Simulation summary

According to PBE+D3(BJ), trigonal selenium (P3₁21, No. 152) (-1% equibiaxial strain in (0001)) has a volume per atom of 24.1 A^3/atom. When unstrained Se (P3121) is measured, the volume is 26.10 Å³/atom (diffraction).